Simulation summary

Task: estimate the DFT-PBEsol result for Tb2Mn3CoSi4 [C222].
Answer: mass per unit volume 7.334 g/cm3, average nearest-neighbor distance 2.434 Å, lattice parameter a 5.465 Å, unit cell dimension b 9.923 Å, c 5.461 Å and mean Mn–neighbor distance (4 nearest neighbors) 2.308 Å

Q: What does MS0 give for Au2InGaO4 [P-6m2] (remark: doubtful: it includes the strain energy of another functional's geometry)?
A: The ΔE_f is -1.1 eV/atom.

Task: estimate the HSE12s result for In4GaAs5 [#44] (ε_[100] = -1%, uniaxial).
Answer: calculated direct band gap 0.558 eV
In experiments on In0.8Ga0.2As (alloy, zinc blende, F-43m), the band gap is 0.55 eV (film, 77 K, photoluminescence).

Q: What does DFT-HSE06 give for Sn2CSi5 [#111]?
A: The bulk modulus K is 92 GPa.